First-principles data

When BiSBr (Pnma) is measured, the formation enthalpy is -168 kJ/mol (give or take 0.02, at 298 K, from decomposition pressures). r2SCAN+rVV10 predicts that bismuth sulfide bromide (C2/m, No. 12) has a formation energy from the elements of -0.6 eV/atom. r2SCAN gives Na2Al2O(BO3)2 (P-31c, No. 163) (remark: without LO-TO splitting) an ω_max(Γ) of 1285 cm^-1. r2SCAN+rVV10 predicts that Ba2Pd (R-3m) has a total magnetic moment per atom of 0.0 μ_B/atom. r2SCAN predicts that La2YAlC (P4/mmm) has a mean atomic volume of 27 Å^3/atom. optB86b-vdW gives LiCaSb (Pnma, No. 62) a formation energy from the elements of -1.0 eV/atom. r2SCAN+rVV10 predicts that Cd2AlCl5 (P1) has a calculated Eg^dir of 3.31 eV. r2SCAN predicts that Sr2C2I (C2/m, No. 12) has a total magnetic moment per atom of 0.0 μ_B/atom. r2SCAN gives B20 PdAl a solar absorptance of a flat surface of 43 %, a plasmonic quality factor −ε1/ε2 at 633 nm of 0.21, a spectral reflectance at 633 nm of 56 %, a daylight transmittance at a film thickness of 10 nm of 35 %, a reflectance difference between polarizations at 633 nm of 0 points and a principal plasma energy ratio ħω_p,mid/ħω_p,max of 1. Experiment gives MgCl2 (P-3m1) a volume of 22.68 Å³/atom (diffraction). r2SCAN gives magnesium dichloride (Pnma, No. 62) a mean atomic volume of 22 Å^3/atom. a learned potential, which relaxed it where DFT didn't predicts that Nb2N3 (P-3m1, No. 164) has an equilibrium volume predicted by a machine-learned interatomic potential of 11.81 Å^3/atom, a formation energy after relaxation with a machine-learned potential only of -0.707 eV/atom and an energy above hull after MLIP-only relaxation of 343 meV/atom. r2SCAN gives IrAl3 (P63/mmc) a r2SCAN plasma frequency of 3.42 eV, a ρ(300 K) for 8 nm × 8 nm wire from r2SCAN of 74.3 μΩ cm, a Ziman resistivity ρe-ph at T = 77 K (r²SCAN) of 4.14 μΩ cm, a phonon-limited (1/ρ)(dρ/dT) at T = 300 K from r2SCAN of 0.37 % per K, a r2SCAN Drude scattering time τ at 300 K of 16.2 fs and a maximum-to-minimum directional resistivity ratio from the r²SCAN functional of 1.31. r2SCAN predicts that Ta3MoNi4Si4 (Pm, No. 6) has a bulk modulus K of 239 GPa.